Formula & Symmetry & System & Theory & Result & measured \\
\hline
CdZnSiO$_{4}$ & I2$_{1}$2$_{1}$2$_{1}$ & - & PBEsol & a-axis length 6.705 Å; lattice constant b 7.026 Å; lattice constant c 7.418 Å; D$_{calc}$ 5.129 g cm⁻³; ⟨d$_{NN}$⟩ 1.768 Å; mean bond length at the Cd site for 4-fold coordination 2.169 Å & - \\
CuAu-I ordered InGaAs2 & P-4m2 & Ge substituting for In, 1 in 8 & PBEsol & a-axis length 4.148 Å; lattice constant c 5.900 Å; mean dopant–neighbour distance over the 4 closest atoms 2.512 Å; ΔV/V (per-atom volumes) -0.402 % & - \\
In$_{3}$AlTeSe$_{3}$ & P3m1 & - & PBE+D3(BJ) & a-axis length 4.035 Å; lattice constant c 16.93 Å; D$_{calc}$ 5.122 g cm⁻³; ⟨d$_{NN}$⟩ 2.662 Å; mean bond length at the Al site for 4-fold coordination 2.663 Å & - \\
In2PAs & Pmn21 & Sb substituting for As, 1 in 8 & r2SCAN & a-axis length 4.254 Å; lattice constant b 7.377 Å; lattice constant c 6.989 Å; mean dopant–neighbour distance over the 4 closest atoms 2.774 Å; ΔV/V (per-atom volumes) 1.346 % & - \\
SrB$_{6}$ & Pm-3m & Na$_{Sr}$ defect, on 1 of 8 sublattice sites & r2SCAN & a-axis length 4.186 Å; mean dopant–neighbour distance over the 24 closest atoms 3.072 Å; ΔV/V (per-atom volumes) -0.358 % & - \\
chalcopyrite AgInSe2 & I-42d & Cd substituting for In, 1 in 8 & PBE & a-axis length 6.167 Å; lattice constant c 12.03 Å; mean dopant–neighbour distance over the 4 closest atoms 2.665 Å; ΔV/V (per-atom volumes) -0.563 % & - \\
GaTe & - & ultrathin sheet & PBEsol & a-axis length 4.051 Å; out-of-plane distance between the outermost atoms 4.989 Å & - \\
Be$_{3}$FeCoZn$_{3}$ & P-4m2 & - & LDA & a-axis length 3.443 Å; lattice constant c 6.858 Å; D$_{calc}$ 6.904 g cm⁻³; ⟨d$_{NN}$⟩ 2.379 Å; mean bond length at the Fe site for 12-fold coordination 2.477 Å & - \\
Sb$_{2}$Te$_{3}$ & Pnma & - & PBE+D3(BJ) & a-axis length 12.49 Å; lattice constant b 4.218 Å; lattice constant c 12.02 Å; D$_{calc}$ 6.572 g cm⁻³; ⟨d$_{NN}$⟩ 2.911 Å; mean interlayer spacing ⟨d⟩ 6.244 Å & Sb2Te3 (R-3m): density = 6.44 g/cm³ (298 K) \\
Cr$_{2}$AgTe$_{4}$ & I4$_{1}$/amd & - & PBEsol & a-axis length 7.971 Å; lattice constant c 11.29 Å & - \\
RuNiSi$_{4}$ & Cmmm & Pt$_{Ru}$ defect, biaxial ε$_{∥}$ = +3% in (110) ({100} in cubic indices), 1/4 substitution & PBE & a-axis length 5.323 Å; lattice constant b 5.655 Å; lattice constant c 5.846 Å; mean dopant–neighbour distance over the 8 closest atoms 2.526 Å; ΔV/V (per-atom volumes) 0.714 % & - \\
Ge5SiN8 & I-4 & - & LDA & a-axis length 6.730 Å; lattice constant c 6.674 Å & - \\
Y$_{2}$Zn$_{17}$ & R-3m & Ni$_{Zn}$ defect (14-fold site), with 2.94% nickel & r2SCAN & a-axis length 8.828 Å; lattice constant c 12.97 Å; mean dopant–neighbour distance over the 14 closest atoms 2.775 Å; ΔV/V (per-atom volumes) -0.718 % & - \\
HfMoSe₃Te & P3m1, #156 & - & r2SCAN+rVV10 & a-axis length 3.512 Å; lattice constant c 13.44 Å & - \\
Al$_{4}$P$_{3}$Sb & P1 & - & r2SCAN & a-axis length 3.990 Å; lattice constant b 6.915 Å; lattice constant c 6.922 Å & - \\
NaBiTeSe & P3m1 & Co substituting for Na (5-fold site), site fraction 1/8 & PBE & a-axis length 5.166 Å; lattice constant c 13.20 Å; mean dopant–neighbour distance over the 5 closest atoms 2.701 Å; ΔV/V (per-atom volumes) -1.886 % & - \\
rock-salt ZrN & - & C$_{N}$ defect, with 6.25% carbon & PBE & a-axis length 4.592 Å; mean dopant–neighbour distance over the 6 closest atoms 2.282 Å; ΔV/V (per-atom volumes) 0.485 % & - \\
SnO$_{2}$ & P3$_{2}$21 & - & PBE & a-axis length 5.482 Å; lattice constant c 6.383 Å; D$_{calc}$ 4.519 g cm⁻³; ⟨d$_{NN}$⟩ 1.968 Å; shortest nearest-neighbor distance 1.968 Å & SnO2 (tetragonal, hexagonal or orthorhombic): density = 6.95 g/cm³ \\
Ni$_{2}$InSb & Pmn2$_{1}$ & - & PBEsol & a-axis length 3.843 Å; lattice constant b 6.098 Å; lattice constant c 5.478 Å; D$_{calc}$ 9.159 g cm⁻³; ⟨d$_{NN}$⟩ 2.560 Å; shortest nearest-neighbor distance 2.511 Å & - \\
TaSi$_{2}$ & P3$_{2}$12 & - & r2SCAN & a-axis length 4.780 Å; lattice constant c 6.555 Å & - \\
Cs$_{2}$P$_{3}$ & Fmmm & - & PBEsol & a-axis length 9.356 Å; lattice constant b 9.893 Å; lattice constant c 15.00 Å & a = 9.438 Å (diffraction, on the paper's own axes) \\
rutile HfO$_{2}$ & - & - & r2SCAN & a-axis length 4.838 Å; lattice constant c 3.220 Å; D$_{calc}$ 9.273 g cm⁻³; ⟨d$_{NN}$⟩ 2.087 Å; shortest nearest-neighbor distance 2.087 Å & HfO2 (tetragonal, P42/nmc): density = 10010 kg/m³ \\
GeSi$_{3}$ & P-4m2 & B$_{Si}$ defect (next to 4 Si), on 1 of 24 sublattice sites & PBEsol & a-axis length 3.838 Å; lattice constant c 5.435 Å; mean dopant–neighbour distance over the 4 closest atoms 2.058 Å; ΔV/V (per-atom volumes) -2.963 % & - \\
Ge$_{3}$Si$_{3}$N$_{8}$ & P31c & Al$_{Ge}$ defect, on 1 of 6 sublattice sites & r2SCAN & a-axis length 7.981 Å; lattice constant c 5.765 Å; mean dopant–neighbour distance over the 4 closest atoms 1.845 Å; ΔV/V (per-atom volumes) 0.262 % & - \\
AgTe$_{3}$ & Im-3m & - & r2SCAN & a-axis length 6.111 Å; D$_{calc}$ 7.140 g cm⁻³; ⟨d$_{NN}$⟩ 3.056 Å; mean bond length at the Te site for 6-fold coordination 3.056 Å & - \\
GeBiSbSe$_{4}$ & R3m & Mg$_{Bi}$ defect, on 1 of 4 sublattice sites & rev-vdW-DF2 & a-axis length 4.016 Å; lattice constant c 39.24 Å; mean dopant–neighbour distance over the 6 closest atoms 2.799 Å; ΔV/V (per-atom volumes) -1.970 % & - \\
Mg$_{2}$GeSiO$_{6}$ & R3 & Fe$_{Ge}$ defect, on 1 of 4 sublattice sites & PBE & a-axis length 4.896 Å; lattice constant c 13.75 Å; mean dopant–neighbour distance over the 6 closest atoms 1.909 Å; ΔV/V (per-atom volumes) -0.376 % & - \\
GaAlSb$_{2}$ & R3m & Zn$_{Ga}$ defect, with 25% zinc & PBE & a-axis length 4.374 Å; lattice constant c 21.68 Å; mean dopant–neighbour distance over the 4 closest atoms 2.651 Å; ΔV/V (per-atom volumes) -0.688 % & - \\
3R-MoSSe & R3m & - & PBE+D3(BJ) & a-axis length 3.217 Å; lattice constant c 18.46 Å & - \\
Ga$_{3}$AlN$_{4}$ & Pm & Cd$_{Ga}$ defect (site 2 of 3), on 1 of 12 sublattice sites & PBEsol & a-axis length 5.202 Å; lattice constant b 3.183 Å; lattice constant c 5.508 Å; mean dopant–neighbour distance over the 4 closest atoms 2.173 Å; ΔV/V (per-atom volumes) 2.131 % & - \\
rhombohedral In$_{2}$O$_{3}$ & - & Cd$_{In}$ defect, with 12.5% cadmium & r2SCAN & a-axis length 5.536 Å; lattice constant c 14.66 Å; mean dopant–neighbour distance over the 6 closest atoms 2.281 Å; ΔV/V (per-atom volumes) 1.070 % & - \\
KPb2 & Fd-3m & - & r2SCAN & a-axis length 9.495 Å; D$_{calc}$ 7.038 g cm⁻³; ⟨d$_{NN}$⟩ 3.550 Å; mean bond length at the Pb site for 6-fold coordination 3.357 Å & - \\